Calculated properties

Formula	Symmetry	Case	Method	Remark	Result	measured
rock-salt sodium bromide	-	-	GW (G0W0 from PBE)	-	calculated E_g (direct) 6.746 eV	band gap 7.5 eV (rock-salt, approximate)
CdHgS2	Pmm2	-2% biaxial strain in the (100) plane	PET-OMat-S (machine-learned potential)	-	V/N 26.0 Å³/atom	-
hcp cobalt metal	-	+1.6% biaxial strain in the (0001) plane	PBEsol	doubtful	mean Fermi velocity ⟨v_F⟩ 3.467 10⁵ m/s; strain energy 8.612 meV atom⁻¹	-
Ta3NbN4O4	Cm	+3% biaxial strain in the (001) plane	r2SCAN	-	unit-cell parameter a 13.48 Å; cell length b 3.978 Å; c 6.667 Å; D_calc 7.405 g/cm3; average nearest-neighbor distance 1.961 Å; minimum first-shell coordination distance d_min of Ta 1.907 Å	-
CoNiSi4	P4/mmm	+3% biaxial strain in the (001) plane	CHGNet 0.3.0 (machine-learned potential)	-	strain energy 4.899 meV atom⁻¹; average in-plane stress (tensile positive) 2.095 GPa	-
HfTi3O8	C222	-	GFN1-xTB (tight binding)	-	V/N 10.7 Å³/atom	-
wurtzite InN	P63mc	-	r2SCAN	without LO-TO splitting	top zone-centre optical mode 572 1/cm	InN (F-43m): highest zone-centre phonon 457 cm⁻¹ (film, Raman scattering)
Fe3Pt2Ni3	P4mm	-4.5% uniaxial strain along [110]	PBEsol	-	V/N 11.8 Å³/atom	-
Hf6ZrTaN8	Fmm2	+1% biaxial strain in the (100) plane	PBEsol	-	unit-cell parameter a 6.179 Å; cell length b 10.89 Å; c 10.87 Å; D_calc 13.22 g/cm3; average nearest-neighbor distance 2.235 Å; minimum first-shell coordination distance d_min of N 2.216 Å	-
MgB2TiO6	R-3	-	PBE	-	lowest Γ-point phonon frequency excluding acoustic modes (imaginary reported as negative) 234.2 1/cm	-
TaMoSe3S	-	freestanding sheet	PBE	-	average DOS within approximately ±0.2 eV of the Fermi level 0.470 states/eV per atom	-
BiSbSe3	-	sheet, +1% biaxial strain in its plane	PBE	-	ionization potential (IP) 5.66 eV	-
MnFe5Sn2Ge2	Cm	+1% uniaxial strain along [100]	MACE-MPA-0 (machine-learned potential)	-	strain energy 0.590 meV atom⁻¹; uniaxial stress (+ tensile, − compressive) 1.239 GPa	-
In2Ga2SSe3	P3m1	+1% uniaxial strain along [1-100]	HSE06@PBE	-	calculated E_gap 0.94 eV	-
27R-carborundum	R3m	+1% biaxial strain in the (0001) plane	Vashishta (force field)	-	V/N 10.4 Å³/atom	unstrained SiC (27-layer polytype, R3m): volume 10.34 Å³/atom (diffraction)
TaCr5N6	P-6m2	+3% biaxial strain in the (0001) plane, other dimensions held	PBE	-	average DOS within approximately ±0.4 eV of the Fermi level 0.777 states/eV per atom; strain energy 34.56 meV atom⁻¹; average in-plane stress (tensile positive) 20.11 GPa	-
Pb2TiVO6	Pmm2	-	r2SCAN	doubtful: it includes the strain energy of another functional's geometry	formation enthalpy -2.27 eV per atom	-
TiSiO4 (titanium orthosilicate)	F-43m	at 5 GPa	rigid-ion Morse (force field)	-	V/N 19.2 Å³/atom	-
In2AlAs3	P3m1	-	PBE+D3(BJ)	-	V/N 26.5 Å³/atom	-
Nb4BPS2	P-3m1	-	PBE	-	V/N 15.1 Å³/atom	-
LaYO3	P3m1	-3.6% biaxial strain in the (11-20) plane, other dimensions held	PBE	-	calculated E_gap 4.13 eV	-
InGaSb2	P3m1	-1% uniaxial strain along [1-100]	PBE	-	unit-cell parameter a 4.501 Å; c 7.490 Å; D_calc 5.372 g/cm3; average nearest-neighbor distance 2.738 Å; minimum first-shell coordination distance d_min of In 2.814 Å; largest In–ligand distance in the first coordination shell 2.872 Å	-
zinc-blende GaAs	F-43m	+1.5% biaxial strain in the (001) plane	optB88-vdW	-	strain energy 3.036 meV atom⁻¹; average in-plane stress (tensile positive) 1.444 GPa	-
CdZn2O3	P3m1	-	PBE	doubtful: the gap is so narrow that the bands may be crossed or inverted	calculated E_g (direct) 0.041 eV	-
NiO8F2	-	freestanding sheet	PBE	-	magnetic moment per atom 0.18 μB per atom	-
Ce2TiO6	P-3m1	on the lattice of Ce2ZrO6	BLYP+U	-	calculated E_g (direct) 1.369 eV	-
AlBN2	P3m1	+2.4% uniaxial strain along [0001], other dimensions held	PBE	-	lowest Γ-point phonon frequency excluding acoustic modes (imaginary reported as negative) 304.0 1/cm	-
Pb2SnGe	P-4m2	-3% uniaxial strain along [110]	r2SCAN	-	average DOS within approximately ±0.2 eV of the Fermi level 0.170 states/eV per atom; mean Fermi velocity ⟨v_F⟩ 6.699 10⁵ m/s; strain energy 2.680 meV atom⁻¹; uniaxial stress (+ tensile, − compressive) -0.858 GPa	-
MnAu2	I4/mmm	-	CHGNet 0.3.0 (machine-learned potential)	-	V/N 17.1 Å³/atom	-
PbSiO4	Cmmm	on the lattice of HfSiO4	PBEsol	-	lowest Γ-point phonon frequency excluding acoustic modes (imaginary reported as negative) -101.7 1/cm	-
IrCoNiAl3	P3m1	-	PBEsol	-	unit-cell parameter a 4.107 Å; c 5.039 Å; D_calc 8.818 g/cm3; average nearest-neighbor distance 2.487 Å	-
SnGe2O6	C222	on the lattice of TiGe2O6	PBE0	-	calculated E_gap 5.30 eV	-